Simulation summary

tetragonal barium molybdate
functional: AM05
calculated band gap: 4.09 eV
measured: optical gap = 4.3 eV (scheelite, powder, solid-state synthesis at 900 C, crystallite size 154 nm, UV-Vis absorption)

hexagonal tungsten carbide (space group P-6m2)
functional: HSE06
cell length a: 2.899 Å
c-axis lattice parameter: 2.827 Å
measured: a = 2.92, c = 2.85 Å (hexagonal)

Zn2PN3 (space group Cmc21)
functional: HSEsol
cell length a: 9.277 Å
unit-cell parameter b: 5.412 Å
c-axis lattice parameter: 4.894 Å
measured: a = 9.378, b = 5.477, c = 4.924 Å (powder X-ray diffraction, on the paper's own axes)

hexagonal terbium indate (space group P6_3cm)
functional: PBE+D3
enthalpy of formation: -2.62 eV per atom

ScNi (space group Pm-3m)
functional: PBE+D3
cell length a: 3.124 Å
measured: a = 3.171 Å (diffraction)

cubic CsSnCl3 (space group Pm-3m)
functional: RPBE
cell length a: 5.753 Å
measured: a = 5.504 Å (diffraction)

copper indium telluride (CuInTe2) (space group I-42d)
functional: revPBE+D3
longitudinal sound velocity: 3.54 km/s
transverse sound velocity v_t: 1.77 km/s
T_Debye: 189 K
measured: longitudinal speed of sound = 3.52 km/s (at room temperature, by ultrasonic pulse-echo, on a polycrystal), transverse speed of sound = 1.85 km/s (at room temperature, by ultrasonic pulse-echo, on a polycrystal), Debye temperature = 195.1 K (T to 0 K limit)

HoPt3 (space group Pm-3m)
functional: PET-OMat (a learned potential that was trained on PBE), at its own relaxed structure and not DFT's
volume per atom: 17.3 Å³ per atom
measured: volume = 16.78 Å³/atom (diffraction)

MoPt2-type VPt2 (space group Immm)
functional: rVV10
net magnetic moment μ: 0.00 μB/atom

perovskite potassium nickel trifluoride
functional: LDA
bulk modulus: 102 GPa
measured: bulk modulus = 85.07 GPa (cubic perovskite, 298 K, adiabatic, from single-crystal elastic constants, ultrasonic pulse)

spinel Sn3N4 (space group Fd-3m)
functional: HSE06, corrected for spin-orbit coupling
calculated band gap: 1.77 eV
measured: band gap = 1.55 eV (γ, spinel)

chalcopyrite cadmium silicon arsenide (space group I-42d), r2SCAN-optimized structure
functional: LC-ωPBE
calculated minimum direct energy gap: 5.82 eV
measured: band gap = 1.55 eV (chalcopyrite, 298 K, direct)

perovskite potassium trifluorozincate
functional: revPBE+D3
cell length a: 4.128 Å
measured: a = 4.06 Å (E2_1 (perovskite type))

sillenite bismuth silicon oxide, r2SCAN-optimized structure
functional: r2SCAN0
calculated minimum direct energy gap: 4.92 eV

Ba2B10O17 (space group P-1), on the r2SCAN structure
functional: an optimally tuned hybrid with spin-orbit coupling
calculated band gap: 9.55 eV

Ni2Si (space group Pnma)
functional: optB86b-vdW
isotropic shear modulus: 62.5 GPa
Young's modulus of a randomly oriented polycrystal: 170 GPa
orientation-averaged Poisson's ratio: 0.358
elastic stiffness constant C11: 226 GPa
elastic stiffness constant C12: 156 GPa
elastic stiffness constant C13: 149 GPa
measured: Young's modulus = 160.88 GPa

CsCl-type cesium bromide (space group Pm-3m)
functional: GGA-PBEsol
bulk modulus: 16 GPa
measured: bulk modulus = 15.7 GPa (B2 (CsCl-type))

perovskite barium zirconium sulfide
functional: r2SCAN0
calculated band gap: 2.69 eV
measured: band gap = 1.73 eV (perovskite, direct, UV-Vis and photoluminescence)

lithium zinc phosphide (LiZnP) (space group F-43m)
functional: optB88-vdW
cell length a: 5.747 Å
measured: a = 5.76 Å (filled zincblende)

cochromite (cobalt chromite)
functional: r²SCAN
net magnetic moment μ: 0.00 μB/atom
measured: saturation moment per atom = 0.0257 μB (spinel, 0 K)

vacancy-ordered double perovskite rubidium hexabromotellurate
functional: MS2
calculated band gap: 2.10 eV
measured: optical gap = 2.07 eV (powder, UV-visible absorption edge)

MnP-type palladium monogermanide (space group Pnma)
functional: PBE+D3
enthalpy of formation: -0.49 eV per atom

diamond cubic silicon (space group Fd-3m)
functional: OFR2
isotropic shear modulus: 65.8 GPa
Young's modulus of a randomly oriented polycrystal: 160 GPa
orientation-averaged Poisson's ratio: 0.220
elastic stiffness constant C11: 162 GPa
elastic stiffness constant C12: 62.2 GPa
elastic stiffness constant C13: 62.2 GPa
measured: shear modulus = 66.5 GPa, Young's modulus = 160 GPa (roughly), Poisson's ratio = 0.27 (diamond, single crystal, 300 K), C11 = 165.7 GPa (diamond cubic, single crystal, 300 K, picosecond acoustics phonon imaging), C12 = 63.94 GPa (cubic, single crystal, 298 K), C13 = 63.9 GPa (single crystal, literature standard; sample axes, axes 1 and 2 not cube axes)

Heusler Ru2MnGe
functional: PBE0
remark: in its own antiferromagnetic order
net magnetic moment μ: 0.00 μB/atom